Br$_3$CsMn in P6$_3$/mmc | optB86b-vdW | second-order elastic constant C$_{33}$: 42.9 GPa | second-order elastic constant C$_{44}$: 4.8 GPa | second-order elastic constant C$_{66}$: 10.7 GPa [experimental value: C33 = 39.3 GPa (single crystal, 298 K, ultrasonic phase comparison), C44 = 2.9 GPa (single crystal, 298 K, ultrasonic phase comparison)]
AlBO$_4$Pb in Pnma | vdW-DF2 | second-order elastic constant C$_{33}$: 139 GPa | second-order elastic constant C$_{44}$: 75.9 GPa | second-order elastic constant C$_{66}$: 47.0 GPa
fcc Ir in Fm-3m | BLYP | second-order elastic constant C$_{33}$: 493 GPa | second-order elastic constant C$_{44}$: 204 GPa | second-order elastic constant C$_{66}$: 204 GPa [experimental value: C44 = 256 GPa (single crystal, 300 K)]
rock-salt FRb | BEEF-vdW | second-order elastic constant C$_{33}$: 43.5 GPa | second-order elastic constant C$_{44}$: 9.8 GPa | second-order elastic constant C$_{66}$: 9.8 GPa [experimental value: C44 = 9.5 GPa (rock-salt)]
body-centered cubic Ta | LAK | second-order elastic constant C$_{33}$: 249 GPa | second-order elastic constant C$_{44}$: 88.9 GPa | second-order elastic constant C$_{66}$: 88.9 GPa [experimental value: C44 = 82 GPa (bcc, 300 K, adiabatic)]
PdCrO2 in R-3m | GGA-PBE | second-order elastic constant C$_{33}$: 472 GPa | second-order elastic constant C$_{44}$: 48.7 GPa | second-order elastic constant C$_{66}$: 61.2 GPa
jadarite NaLiHSiB3O8 | optB86b-vdW | second-order elastic constant C$_{33}$: 128 GPa | second-order elastic constant C$_{44}$: 34.4 GPa | second-order elastic constant C$_{66}$: 29.9 GPa
chalcopyrite CdGeAs2 in I-42d | r²SCAN+D4 | second-order elastic constant C$_{33}$: 83.1 GPa | second-order elastic constant C$_{44}$: 42.9 GPa | second-order elastic constant C$_{66}$: 40.3 GPa [experimental value: C33 = 86.6 GPa (single crystal), C44 = 43.2 GPa (single crystal), C66 = 42.3 GPa (single crystal)]
Al$_3$H$_3$Mn$_2$O$_{14}$Si$_3$ in P2$_1$/m | optB86b-vdW | second-order elastic constant C$_{33}$: 270 GPa | second-order elastic constant C$_{44}$: 59.7 GPa | second-order elastic constant C$_{66}$: 86.6 GPa
rock-salt AsYb | revPBE+D3 | second-order elastic constant C$_{33}$: 179 GPa | second-order elastic constant C$_{44}$: 16.4 GPa | second-order elastic constant C$_{66}$: 16.4 GPa [experimental value: C44 = 47 GPa (NaCl structure, single crystal, Brillouin scattering)]
rock-salt NZr | GGA-PBEsol | second-order elastic constant C$_{33}$: 586 GPa | second-order elastic constant C$_{44}$: 122 GPa | second-order elastic constant C$_{66}$: 122 GPa [experimental value: C44 = 138 GPa (295 K, neutron scattering)]
cubic Laves phase Al$_2$La | B3LYP | second-order elastic constant C$_{33}$: 133 GPa | second-order elastic constant C$_{44}$: 33.2 GPa | second-order elastic constant C$_{66}$: 33.2 GPa
h-HoMnO$_3$ | LDA | second-order elastic constant C$_{33}$: 378 GPa | second-order elastic constant C$_{44}$: 99.1 GPa | second-order elastic constant C$_{66}$: 61.6 GPa
dolomite C$_2$CaMgO$_6$ | optB86b-vdW | second-order elastic constant C$_{33}$: 111 GPa | second-order elastic constant C$_{44}$: 41.8 GPa | second-order elastic constant C$_{66}$: 68.0 GPa [experimental value: C33 = 112.8 GPa (ultrasonic), C44 = 39.8 GPa (dolomite, 298 K)]
inyoite (CaB$_3$O$_3$(OH)$_5$·4H$_2$O) | optB88-vdW (remark: it relaxed far from the starting structure) | second-order elastic constant C$_{33}$: 53.4 GPa | second-order elastic constant C$_{44}$: 26.2 GPa | second-order elastic constant C$_{66}$: 15.7 GPa
rock-salt EuSe in Fm-3m | GGA-PBE | second-order elastic constant C$_{33}$: 113 GPa | second-order elastic constant C$_{44}$: 22.5 GPa | second-order elastic constant C$_{66}$: 22.5 GPa [experimental value: C44 = 22.8 GPa (cubic, 77 K)]